1. an isolated pair of neutral Co and Ta atoms, lowest electronic state found, relative to the separate atoms: scalar-relativistic CCSD(T) (remark: not checked against measurements) E$_{int}$ at R = 0.3 Å 10745.2 eV, E$_{int}$ at R = 0.35 Å 7104.4 eV, E$_{int}$ at R = 0.4 Å 4786.1 eV, E$_{int}$ at R = 0.8 Å 378.5 eV, E$_{int}$ at R = 0.9 Å 214.6 eV
2. gaseous Mo(dmae)⁻, quintet, rearranged, anion of: (2-dimethylaminoethoxo)molybdenum: PBE0-D3(BJ)//ωB97X-D3(BJ) (remark: a ground state's spin is unsure) electronic energy of the S = 3 state relative to the S = 2 state -0.04 eV
3. gaseous BF(OH2), name: aquafluoroboron: ωB97X-D3(BJ) (remark: the neutral has a lower form) Hirshfeld charge of the boron atom 0.05 e, Hirshfeld charge of the fluorine atom -0.09 e, Hirshfeld charge on the aqua ligand 0.03 e
4. Si-Si bond cleavage in SiH$_2$(OH)-SiH$_2$SiH$_3$ (a cluster model of silicon) by HF$_2$⁻ in aqueous solution, extra explicit waters: 3, etchant: 1 M, mechanism: associative: PBE0-D3(BJ)/SMD//B3LYP-D4 (remark: this method missed its lab check; the change with temperature is unreliable) log10 of the reaction rate per bond in 1/s from the Eyring equation at 80 °C with 1 M etchant 2.8
5. Ru in place of one Ir atom 2.2 Å below the stepped Ir(211) surface: r²SCAN+rVV10 on rescaled rev-vdW-DF2 geometries (remark: the same calculation in rev-vdW-DF2 missed its lab check on pure metals) formation energy of substitutional Ru on the Ir site (referenced to the elemental solids) -0.23 eV, segregation energy ΔE$_{seg}$ referenced to a like site 4.6 Å beneath the surface (negative values favour this site) -0.05 eV
6. FSG (SiOF) with 7 at.% F (modeled as Si$_{36}$F$_8$O$_{68}$), one Ne atom, site of lowest insertion energy in one supercell, nearest atom of the unperturbed glass 2.92 Å from its center, tightest contact Ne–O 2.94 Å: PBE0-D3(BJ) on r²SCAN+rVV10 geometries (remark: not checked against measurements; the glass is a bond-switching model) E(host + dissolved gas) − E(host) − E(free gas) -0.06 eV
7. LiMgPdSn (space group F-43m, cubic): PBEsol unit cell dimension a 6.428 Å [experimental value: a = 6.412 Å (powder X-ray diffraction)]
8. H⁺ fragment ion production via e⁻ + PbH$_3$ → PbH$_2$ + H⁺ + 2e⁻ in the gas phase: B2GP-PLYP-D3(BJ)//ωB97X-D3(BJ) (remark: not checked against measurements) thermodynamic energy threshold E$_{thr}$ at 0 K 14.78 eV